Computed values

1. rhombohedral Al2NP (space group R3m, rhombohedral): r2SCAN+SOC volume 15 Å³/atom
2. tetragonal SnZr2 (space group P4/nmm, tetragonal): HSE12s volume 23 Å³/atom
3. tetragonal LaRu3Ta2 (space group P4/mmm, tetragonal): OFR2 volume 18 Å³/atom
4. orthorhombic NbW (space group Cmmm, orthorhombic): vdW-DF3-opt2 volume 17 Å³/atom
5. monoclinic Se (space group C2/m, monoclinic), external pressure of 3 GPa: rVV10 (remark: doubtful: it relaxed to a cell whose proportions differ from the given one's by over 8%) volume 25 Å³/atom; vs observed: Se (P21/c) at ambient pressure: volume 30.28 Å³/atom (diffraction)
6. hexagonal AgC2SnTi4 (space group P-6m2, hexagonal): PBEsol volume 14 Å³/atom
7. trigonal S3SeTaW (space group P3m1, trigonal): LDA volume 18 Å³/atom
8. CsRb3S2 (space group P-4m2): WC volume 39 Å³/atom
9. orthorhombic Ca3Lu2Ni6Y (space group Cmmm, orthorhombic): HSE12 volume 19 Å³/atom
10. Lu2AlSn3O6 (space group C2/m): PBEsol volume 15 Å³/atom
11. tetragonal NaS2Y (space group I41/amd, tetragonal): OFR2 volume 22 Å³/atom; vs observed: NaS2Y (R-3m): volume 22.49 Å³/atom (302 K, diffraction)
12. tetragonal O2Pb (space group I41/amd, tetragonal): PET-OMAD-S (machine-learned potential) volume 16 Å³/atom; vs observed: O2Pb (P42/mnm): volume 13.88 Å³/atom (diffraction)
13. trigonal Cu2MgSrZn2 (space group P-3m1, trigonal): optB88-vdW volume 20 Å³/atom
14. layered LiNbO2, +2% (10-10) biaxial strain: r2SCAN+D3(BJ)-ATM volume 10 Å³/atom; vs observed: unstrained LiNbO2 (P63/mmc): volume 9.66 Å³/atom (diffraction)
15. rhombohedral AlNZr2 (space group R-3m, rhombohedral): r2SCAN+rVV10 volume 16 Å³/atom
16. LaAgAuSi2 (space group F222): MS0 volume 19 Å³/atom